Calculated properties

formula & space group & case & lab value & theory & remark & result \\
\hline
CdIn2HfO6 & No. 187 & - & - & r2SCAN+D3(BJ) & - & average volume per atom 14 Å³/atom \\
L12 Ni3Pt & Pm-3m & - & saturation moment per atom 0.38 μB (Cu3Au type (L1_2), ordered, annealed, ordered; extrapolated to 0 K) & optB86b-vdW & - & magnetization M 0.6 μB per atom \\
ScGa2Al3N6 & No. 8 & - & - & PET-MAD-S 1.6 (machine-learned potential) & - & average volume per atom 11 Å³/atom \\
GeSi3O8 & No. 12 & - & - & PBEsol & - & conduction-band effective mass 0.44 m_e \\
MgLa2O4 & I4/mmm & +0.8% biaxial strain in the (001) plane & - & PBE & - & average volume per atom 14 Å³/atom \\
Al2ZrO5 & No. 63 & +3.38% shear strain between [100] and [001] & - & PBE & - & calculated smallest direct gap 4.970 eV \\
Al2PAs & R3m & - & - & MACE-MPA-0+D3(BJ) (machine-learned potential) & - & heat of formation -0.5 eV per atom \\
ZrNbCN & No. 123 & -0.5% uniaxial strain along [001] & - & PBEsol & - & avg. transverse strain ε_T 0.072 % \\
CuNi2AuSn2 & No. 164 & - & - & PET-OMat-S (machine-learned potential) & without LO-TO splitting & highest-frequency Γ mode without LO–TO splitting 188 1/cm \\
ScInO3 & No. 167 & - & - & PBEsol & - & hole effective mass (harmonic mean over directions) 0.739 m_e \\
RuCuAl4 & No. 97 & - & - & LDA & - & average DOS within approximately ±0.2 eV of the Fermi level 0.510 states/eV per atom \\
paraelectric LiNbO3 & R-3c & at 16 GPa & LiNbO3 (R-3c) at ambient pressure: volume 10.29 Å³/atom (diffraction) & PBE & - & average volume per atom 10 Å³/atom \\
Cd3SSeTe & No. 8 & - & - & HSE06 & - & calculated band gap E_g 0.8 eV \\
cubic BiO2 & - & - & - & r²SCAN & - & heat of formation -1.0 eV per atom \\
KLiS2 & P63/mmc & - & - & GW (G₀W₀@PBE) & - & calculated smallest direct gap 2.695 eV \\
Ir3In & Pm-3m & - & - & MACE-MPA-0 (machine-learned potential) & - & compression modulus 248 GPa \\
AlY6Li & No. 187 & - & - & PBE & - & lowest zone-center optical phonon frequency (negative if imaginary) -53.72 1/cm \\
MoSSe & No. 187 & +2% biaxial strain in the (0001) plane, other dimensions held & - & MACE-MPA-0+D3(BJ) (machine-learned potential) & - & strain energy 12.85 meV/atom; direction-averaged in-plane stress σ_ip (positive for tension) 5.101 GPa \\
GeSn3O8 & Pmmm & - & - & PW91 & - & average volume per atom 12 Å³/atom \\
CsKPtF6 & No. 216 & - & - & PBEsol & - & compression modulus 17 GPa \\
Sb2STe2 & No. 156 & -1.2% biaxial strain in the (0001) plane & - & PBE+D3(BJ) & - & average volume per atom 28 Å³/atom \\
CdZnS2 & P3m1 & +1% uniaxial strain along [11-20] & - & Stillinger-Weber (force field) & - & strain energy 0.759 meV/atom; uniaxial stress (tension positive) 1.101 GPa \\
ScGaAl2Se6 & No. 146 & - & - & r²SCAN & - & conduction-band effective mass 0.41 m_e \\
In6P4AsSb & Cm & - & - & revPBE & doubtful: it includes the strain energy of another functional's geometry & heat of formation -0.2 eV per atom \\